Calculated properties

* Ag3SnP7 (silver tin phosphide) [P2_1/m]: DFT (PBEsol) lattice constant a 6.326 Å, lattice constant b 11.00 Å, lattice constant c 6.480 Å, density 5.115 g/cm³, mean distance to the nearest neighbour 2.303 Å, β of the conventional cell 108.4 °; vs measured: a = 6.36, b = 11.071, c = 6.518 Å (diffraction structure determination, on the paper's own axes)
* FeCoSi4 (iron cobalt silicide) [R-3m], (11-20)-oriented surface, 7.6 Å film: r2SCAN meta-GGA (remark: doubtful) work function 4.9 eV
* HfNbN2 (hafnium niobium nitride) [Pmmn], (001)-oriented surface, 10.5 Å film: optB88-vdW work function 3.2 eV
* Sn2Si7C [P1], neutral tin vacancy defect (v_Sn) (site 2 of 2), 30-atom cell: r2SCAN meta-GGA calculated gap between filled and empty levels 0.000 eV
* tetragonal scheelite BiVO4 [I4_1/a], chlorine substitutional on oxygen (Cl_O), 12.5% Cl: PBEsol+U (remark: doubtful) calculated widest gap near the Fermi level 1.769 eV
* HfTi3Si8 (hafnium titanium silicide) [Amm2], neutral titanium vacancy defect (v_Ti) (site 2 of 2), 36-atom cell, from the pure elements: DFT (PBEsol) formation energy 3.0 eV
* CuAu-ordered GaAlN2, neutral interstitial lithium (Li_i), 32-atom cell, from the pure elements: DFT (PBE) (remark: doubtful: it includes the strain energy of another functional's geometry) formation energy 2.6 eV
* MgZn4O5 [I-4], (100) surface, 14.4 Å film: rigid-ion Morse (force field) surface energy 2.0 J/m2
* Ge4Si3C [P3m1]: PBE+rVV10L (remark: doubtful) density of states within about 0.2 eV of the Fermi level 0.073 states/eV per atom
* GeSnO4 [P21/c], neutral Ge vacancy, 36-atom cell, from the pure elements: r2SCAN meta-GGA (remark: doubtful: it includes the strain energy of another functional's geometry) formation energy 12.3 eV
* TiSnSe4 (titanium tin selenide) [P3m1], neutral interstitial tin (Sn_i), 24-atom cell: r²SCAN+rVV10 calculated gap between filled and empty levels 0.000 eV
* SnGeSi [Pm], neutral tin vacancy defect (v_Sn) (next to 2 Ge, 1 Si and 1 Sn), 24-atom cell, from the pure elements: PET-OMAD-S (machine-learned potential) formation energy 2.2 eV